Computed values

L12 Pt₃Fe (Pm3̄m) was studied in AM05 (remark: not the ground state), where its net magnetization equals 1.07 μ_B/atom. In the lab, Pt3Fe (disordered, Fm-3m) shows a saturation moment per atom of 1 μB (disordered by plastic deformation, 24.9 at.% Fe).
MnZr₃O₈ (Fmm2) was studied in r2SCAN meta-GGA, where its net magnetization equals 0.00 μ_B/atom.
Within DFT-LDA, Mn₃MgLi₂O₈ (R3̄m) is found to have a net magnetization of 0.64 μ_B/atom. Experimentally, Mn3MgLi2O8 (P4332) has a net moment of 0.643 μB/atom (roughly, at 1.8 K, by magnetisation measurements, on a polycrystal).
FePtNi3 (I4mm) (+2% biaxial strain in the (001) plane) was studied in DFT (PBEsol), where its net magnetization equals 1.01 μ_B/atom.
An isolated sheet of NiO₈Cl₂ (+0.5% biaxial strain in its plane) was studied in PBEsol+U, where its net magnetization equals 0.18 μ_B/atom.
Within AM05, SrRuO3 (I4/mcm) (+1.2% uniaxial strain along [100]) is found to have a net magnetization of 0.31 μ_B/atom. In experiments on unstrained SrRuO3 (orthorhombic perovskite, Pnma), the saturation moment per atom is 0.28 μB.
MnSe2O6 (P21/c) was studied in DFT (PBE), where its net magnetization equals 0.33 μ_B/atom.
Within DFT (PBEsol), half-Heusler MnIrSb (-2.4% uniaxial strain along [001]) is found to have a net magnetization of 1.00 μ_B/atom. Measurements on unstrained MnIrSb (C1_b half-Heusler, F-43m) find a saturation moment per atom of 1.27 μB.
Within DFT (PBE), B2 AuTi (Pm3̄m) is found to have a net magnetization of 0.48 μ_B/atom.
PtCoMgO₄ (Imma) was studied in r2SCAN meta-GGA, where its net magnetization equals 0.00 μ_B/atom.
Within DFT (PBEsol), CeIn₂As₂ (P3̄m1) is found to have a net magnetization of 0.23 μ_B/atom.
Ni₈PtCoFe₂ (Amm2) (-3.6% uniaxial strain along [001]) was studied in DFT (PBE), where its net magnetization equals 1.05 μ_B/atom.